We ran DFT (PBEsol) on MgLaCuP2 in P3m1 and found that its volume per atom is 20.0 Å3/atom.
When tetragonal HfRuNiSi2 in I-4m2 is calculated with GAM, the B_0 is 223 GPa.
When cubic Sr2ZrAlO6 in Fm-3m is calculated with hybrid DFT (HSE06), the softest optical mode frequency at q = 0 (negative if unstable) is 78.30 cm⁻¹.
We ran hybrid DFT (HSE06) on tetragonal SrAuSn2Si in I4mm (remark: without LO-TO splitting) and found that its highest-frequency Γ mode without LO–TO splitting is 327 cm⁻¹.
We ran DFT (r2SCAN) on orthorhombic V2BC in Amm2 (with the lattice vectors of Ti2BC) and found that its N(E) within ~0.2 eV of E_F is 0.596 states/eV per atom and its average band velocity magnitude at E_F is 3.508 10⁵ m/s.
When CuF3 in C2/m (-1.6% biaxial strain in the (001) plane) is calculated with revM06, the highest spin magnetic moment among all atomic sites is 1.255 μ_B.
We ran DFT (r2SCAN) on trigonal SrNi2F6 in P-31m and found that its volume per atom is 13.8 Å3/atom.
We ran DFT (PBEsol) on rhombohedral Al7AsSb6 in R3m and found that its elastic constant C13 is 30.30 GPa, its elastic constant C33 is 107.5 GPa, its elastic constant C44 is 26.44 GPa, its ν_H is 0.272, its theoretical Vickers hardness (H_v, empirical model) is 4.503 GPa and its polycrystalline longitudinal sound velocity is 4.775 km/s.
We ran MS-PBEl on tetragonal In3BSb4 in I-42m and found that its enthalpy of formation is 0.09 eV per atom.
We ran HSE06+BSE on alpha-Ga2O3 in R-3c (-1.2% biaxial strain in the (10-10) plane) and found that its n at 589 nm including e–h interaction is 2.075. Experiment gives Ga2O3 (R-3c) a refractive index of 2.01 (film, 269 nm, at 633 nm, spectroscopic ellipsometry).
When tetragonal NiCu2Pt in P4/mmm is calculated with PBEsol+SOC, the N(E) within ~0.2 eV of E_F is 1.213 states/eV per atom.
When rutile-type RuO2 (under uniaxial strain of +1.5% in the [100] direction) is calculated with GFN1-xTB (tight binding), the strain energy per atom is 1.005 meV atom⁻¹ and the σ (uniaxial, tension positive) is 1.907 GPa.